Computed values

Crystal, Symmetry, System, Method, Result, experiment
PbCdSeTe, R3m, -, r²SCAN, lattice constant a 4.329 Å; lattice constant c 21.20 Å, -
ordered Hf0.5Zr0.5O2, I-4m2, "Ta_Hf, site fraction 1/5", PBEsol, lattice constant a 3.998 Å; lattice constant c 10.47 Å; mean distance from the doped site to its 6 nearest neighbours 2.008 Å; change in volume per atom -0.757 %, -
pyrite-type NiAs2, Pa-3, -, PBE, lattice constant a 5.796 Å, a = 5.77 Å
MgZnO2, R-3m, "F substituting for O, under -1.5% of biaxial strain in the (0001) plane ({111} on the underlying cubic axes), 1 in 26", PBEsol, lattice constant a 2.962 Å; lattice constant c 14.90 Å; mean distance from the doped site to its 6 nearest neighbours 2.232 Å; change in volume per atom 1.085 %, -
Li6FeNiN4, I222, -, LDA, lattice constant a 4.647 Å; lattice constant b 4.683 Å; lattice constant c 9.255 Å, -
Al2NP, P3m1, "S_N, site fraction 1/9", PBEsol, lattice constant a 3.528 Å; lattice constant c 5.781 Å; mean distance from the doped site to its 4 nearest neighbours 2.441 Å; change in volume per atom 4.269 %, -
Cd3Hg2S3Se2, R3m, "I substituting for S (next to 4 Cd), 1 in 12", PBE, lattice constant a 4.328 Å; lattice constant c 52.90 Å; mean distance from the doped site to its 4 nearest neighbours 3.013 Å; change in volume per atom 2.812 %, -
SnPtS2Se2, P2/m, -, rev-vdW-DF2, lattice constant a 5.497 Å; lattice constant b 3.717 Å; lattice constant c 6.432 Å; density 6.774 g/cm³; mean distance to the nearest neighbour 2.496 Å; β of the conventional cell 91.52 °, -
ordered InP0.2As0.8, R3m, "Ge_As (site 1 of 4), with 25% germanium", r²SCAN, lattice constant a 4.270 Å; lattice constant c 53.26 Å; mean distance from the doped site to its 4 nearest neighbours 2.672 Å; change in volume per atom 0.399 %, -
GaAlAsSb, Cm, -, PBE, lattice constant a 15.66 Å; lattice constant b 4.215 Å; lattice constant c 7.314 Å, -
reidite (ZrSiO4), -, "In_Zr, with 12.5% indium", PBE, lattice constant a 4.774 Å; lattice constant c 10.70 Å; mean distance from the doped site to its 8 nearest neighbours 2.292 Å; change in volume per atom 0.858 %, -
RbCeOSe, Pmm2, "As_Se, +1.2% biaxial strain in the (001) plane (indexed on the ordered cell), 12.5% As doping", PBEsol, lattice constant a 4.001 Å; lattice constant b 5.483 Å; lattice constant c 5.599 Å; mean distance from the doped site to its 2 nearest neighbours 2.832 Å; change in volume per atom 0.209 %, -
HfTa2C3, C2/m, "O substituting for C (site 1 of 2), 1 in 15", r²SCAN, lattice constant a 5.520 Å; lattice constant b 9.608 Å; lattice constant c 3.199 Å; mean distance from the doped site to its 6 nearest neighbours 2.358 Å; change in volume per atom 0.160 %, -
CaN2, I4/mmm, "Sr substituting for Ca, 1 in 8", PBEsol, lattice constant a 3.580 Å; lattice constant c 5.956 Å; mean distance from the doped site to its 10 nearest neighbours 2.614 Å; change in volume per atom 2.523 %, -
HgZnSSe, P3m1, -, PBEsol, lattice constant a 4.045 Å; lattice constant c 13.48 Å; density 6.556 g/cm³; mean distance to the nearest neighbour 2.446 Å; shortest distance between two atoms 2.314 Å, -
Mg2Zn4S3Se3, P3m1, -, r²SCAN, lattice constant a 3.961 Å; lattice constant c 19.59 Å, -